DFT results

Cu2ZrP2 (space group P-3m1) / LDA / volume: 15 Å³/atom
tetragonal C1 In1 La2 Ni1 (space group P4/mmm, #123) / PET-OMat-S (machine-learned potential) / volume: 23 Å³/atom
monoclinic Cs4 Pt2 S2 Se1 Te1 (space group Cm, #8), under 4 GPa pressure / r2SCAN / volume: 29 Å³/atom
orthorhombic scandium digermanide (space group Cmcm, #63), uniaxial [001] strain of +3.6% / HISS / volume: 18 Å³/atom
monoclinic Ag2 Pd2 Sc1 (space group C2/m, #12) / LDA / volume: 16 Å³/atom
tetragonal In1 Lu1 Sc1 (space group P4/nmm, #129) / PBEsol / volume: 25 Å³/atom
InGaY4As6 (space group Cm) / r2SCAN / volume: 29 Å³/atom
WMoSiGe3 (space group Cm) / HSE06 / volume: 14 Å³/atom
NiRhF6 (space group R-3) / PBEsol / volume: 12 Å³/atom
NiSi2 (space group Fm-3m) / vdW-DF2 / volume: 15 Å³/atom; vs expt.: volume 13.17 Å³/atom (diffraction)
Na2MgZnAs2 (space group P-4m2) / PBEsol / volume: 22 Å³/atom
laitakarite (Bi4Se3), uniaxial [1-100] strain of -3% / r2SCAN+D3(BJ)-ATM / volume: 31 Å³/atom; vs expt.: unstrained Bi4Se3 (R-3m): volume 30.08 Å³/atom (diffraction)
tetragonal Cu1 Ir4 (space group I4/m, #87) / HSE06 / volume: 14 Å³/atom
tetragonal Al2 Ga1 Zr1 (space group I4/mmm, #139), under 15 GPa pressure / vdW-DF3-opt1 / volume: 15 Å³/atom
monoclinic Cd1 Se3 Zn2 (space group Cc, #9) / r2SCAN / volume: 25 Å³/atom
CsI2Cl (space group R-3m) / PET-OMat-S (machine-learned potential) / volume: 48 Å³/atom
tetragonal B1 Co1 Lu1 N1 (space group P4/nmm, #129) / HSE06 / volume: 11 Å³/atom
cubic aurous sulfide (space group Pn-3m, #224) / r2SCAN / volume: 24 Å³/atom; vs expt.: volume 21.09 Å³/atom (diffraction)
orthorhombic Ta1 Ti1 W4 (space group Cmm2, #35) / vdW-DF2 / volume: 17 Å³/atom
Ti2SSe3 (space group P-3m1) / rVV10 / volume: 22 Å³/atom
Ta2WMoP4 (space group P3m1) / PET-OMAD-S (machine-learned potential) / volume: 15 Å³/atom
Sc3Ir3Co3Al2In (space group Imm2) / r2SCAN+rVV10 / volume: 15 Å³/atom
orthorhombic Pd1 V5 (space group Cmmm, #65) / MEAM (force field) (remark: doubtful: it relaxed to a cell whose proportions differ from the given one's by over 8%) / volume: 14 Å³/atom
SrPbBr2Cl2 (space group P-4m2) / PBEsol / volume: 30 Å³/atom